DFT results

3R-tantalum carbosulfide, ultrathin sheet, 2 monolayers by PBE+D3(BJ) -> vacuum work function 5.34 eV
SnSi2Ge3(010) surface in Imm2, 6.1 Å thick hydrogen-passivated film by PBE0@PBE -> ionization energy 4.93 eV
InAl2N3 in Cm, neutral vacancy on the Al sublattice (V_Al) (site 2 of 4), 36-atom supercell by DFT-PBE -> net spin magnetic moment per cell 3 μB, highest spin moment of any atom 0.471 μB
Pd3Zn(0001) surface in P63/mmc, 4.5 Å thick film by DFT-PBEsol -> DOS near EF (about ±0.2 eV) 1.049 states/eV per atom
InGa4P3As2 in Cm by DFT-PBEsol -> mean atomic volume 22.0 Å^3/atom
AgCuAu2Sn2(100) surface in Immm, 6.1 Å thick film by DFT-PBE -> surface energy σ 0.63 J/m2
RhCo in R-3m, (10-10) surface, 3.8 Å film by DFT-PBE -> vacuum work function 4.72 eV
3R-Nb2CS2, Ta substitutional on Nb (Ta_Nb), 7.14% Ta doping by PBE+D3(BJ) -> a-axis length 3.251 Å, lattice parameter c 25.01 Å, average distance from the impurity site to the 6 nearest atoms 2.343 Å, volume change per atom 0.124 %
InGaSb2(11-20) surface in P3m1, 6.7 Å thick film by DFT (LDA) -> calculated VBM–CBM gap 0.45 eV [experiment: bulk Ga0.5In0.5Sb (alloy, F-43m): band gap 0.34 eV]
InGaAl2Se6 in R3, neutral In self-interstitial (In_i), 30-atom supercell by DFT-PBEsol -> calculated E_gap (HOMO-LUMO) 0.000 eV
Li2AgSb in Cmcm, Bi substitutional on Sb (Bi_Sb), 1 out of 8 by PET-OMat-S (machine-learned potential) -> substitution energy E_sub 0.37 eV
ScNbAl2Sb2 in F222 by DFT-PBEsol -> DOS near EF (about ±0.4 eV) 0.481 states/eV per atom
C54 titanium disilicide(001) surface, 6.4 Å thick film by DFT (LDA) -> vacuum work function 4.04 eV [experiment: TiSi2 (Fddd): work function 3.95 eV]
HfNiSi2(100) surface in Pmn21, 5.8 Å thick film by DFT-PBE -> surface energy σ 1.40 J/m2
AgFeGa4Se8 in P1, Br substitutional on Se (Br_Se) (site 2 of 4), 1 out of 16 by DFT-PBE -> substitution energy E_sub -0.38 eV
AlGa3N2As2 in Fmm2 by DFT-PBEsol -> Al–neighbour distance averaged over the 2 closest atoms 1.955 Å
ScCu2N2Cl(11-20) surface in P-6m2, 7.9 Å thick film by AM05 (remark: doubtful: it includes the strain energy of another functional's geometry) -> surface energy σ 0.65 J/m2
kochkarite (PbBi4Te7), neutral Pb-on-Te antisite (Pb_Te) (site 4 of 4), 36-atom supercell by PBE+D3(BJ) -> calculated maximum gap around the Fermi energy 0.243 eV, calculated E_gap (HOMO-LUMO) 0.000 eV [experiment: undoped PbBi4Te7 (P-3m1): band gap 0.2 eV]
LaSi2TaO8(100) surface in I-4m2, 3.4 Å thick film by HSE06@PBE -> calculated direct gap Eg,dir 3.814 eV
TaPbSe2(11-20) surface in P-6m2, 3.5 Å thick film by PET-OMAD-S (machine-learned potential) -> surface energy σ 0.91 J/m2
Ca3GeO in Imma, neutral vacancy on the O sublattice (V_O), 30-atom supercell by DFT-r2SCAN -> calculated maximum gap around the Fermi energy 0.519 eV, calculated E_gap (HOMO-LUMO) 0.519 eV [experiment: undoped Ca3GeO (Imma): band gap 0.8 eV (powder, diffuse reflectance)]
vanadium monoboride, (110)-oriented film, thickness ≈ 8 Å, Hf substituted for the outermost V by DFT-PBE -> calculated VBM–CBM gap 0.00 eV
SiGe(100) surface in Iba2, 6.8 Å thick hydrogen-passivated film by rSCAN -> ionization energy 4.43 eV
TaNbC2(11-20) surface in P-6m2, 5.5 Å thick film by DFT-PBE (remark: doubtful: it includes the strain energy of another functional's geometry) -> surface energy σ 2.18 J/m2